Ta<sub>3</sub>VO<sub>10</sub> in Pm, +1.6% (001) biaxial strain
functional: PBEsol
remark: doubtful
average electron effective mass: 3.05 m_e

Cr2S3 in R-3, +0.8% uniaxial strain along [0001]
functional: LDA
a: 5.661 Å
c-axis lattice parameter: 16.09 Å
crystallographic density D<sub>x</sub>: 4.468 g/cm^3
mean nearest-neighbour distance: 2.306 Å
shortest bond length from Cr to its first coordination sphere: 2.303 Å
maximum first-shell Cr–neighbour separation r<sub>max</sub>: 2.340 Å
experiment: unstrained Cr2S3 (rhombohedral, R-3): density = 3.77 g/cm³; unstrained Cr2S3 (β (hR10), R-3): a = 5.937, c = 16.698 Å

Ba<sub>2</sub>ZrTiO<sub>6</sub> in Fm-3m, under an applied pressure of 5 GPa
functional: SevenNet-l3i5 (machine-learned potential)
cell volume per atom: 14 Å^3/atom

SnGeS2 in Pmn21
functional: HSE06@PBE
calculated min. direct gap: 1.600 eV

K<sub>6</sub>NbAsSe<sub>8</sub> in R3
functional: PBEsol
reciprocal of the direction-averaged inverse hole effective mass: 1.220 m_e

Ga<sub>2</sub>PAs in P3m1, uniaxial strain ε = -0.8% along [0001]
functional: PBEsol
calculated E<sub>g</sub>: 0.6 eV
experiment: unstrained Ga2PAs (alloy, F-43m): band gap = 2.0 eV (300 K)

VZrS2Se2 in P3m1, on the lattice of HfZrS2Se2
functional: PBE+D3(BJ)
magnetization M: 0.2 μ_B/atom

tausonite (strontium titanium oxide), uniaxial ε_[110] = +2%, ε<sub>⊥</sub> = 0
functional: PBEsol
mean nearest-neighbour distance: 2.115 Å
shortest bond length from O to its first coordination sphere: 1.946 Å
maximum first-shell O–neighbour separation r<sub>max</sub>: 1.965 Å

NiAg3 in P4/mmm
functional: PBEsol
remark: doubtful
electronic density of states near the Fermi level (within about 0.2 eV): 0.554 states/eV per atom

TaNb<sub>2</sub>P<sub>3</sub> in I4/mmm
functional: AM05
electronic density of states near the Fermi level (within about 0.2 eV): 0.758 states/eV per atom

Y<sub>2</sub>Sc<sub>2</sub>GaN<sub>5</sub> in R3m
functional: PBEsol
average electron effective mass: 0.27 m_e

Li<sub>2</sub>TaNbO<sub>6</sub> in R-3, under an applied pressure of 12 GPa
functional: CHGNet 0.3.0 (machine-learned potential)
cell volume per atom: 10 Å^3/atom

MgZn<sub>4</sub>S<sub>5</sub> in I-4m2
functional: MACE-MPA-0 (machine-learned potential)
cell volume per atom: 21 Å^3/atom

Hg<sub>4</sub>Cr<sub>2</sub>As<sub>3</sub>I<sub>3</sub> in Pm, spins antiparallel between neighbouring (010) planes
functional: PBEsol
magnetization M: 0.1 μ_B/atom

Sc2InN3 in C2/m, -1.6% biaxial strain in the (001) plane
functional: LDA
maximum first-shell N–neighbour separation r<sub>max</sub>: 2.378 Å
ε<sub>zz</sub> (z normal to the (001) plane): 1.153 %

GaAlSb2 in Pm, +0.8% uniaxial strain along [010]
functional: PBEsol
reciprocal of the direction-averaged inverse hole effective mass: 0.093 m_e
strain energy: 0.438 meV/atom
uniaxial stress σ (positive in tension): 0.629 GPa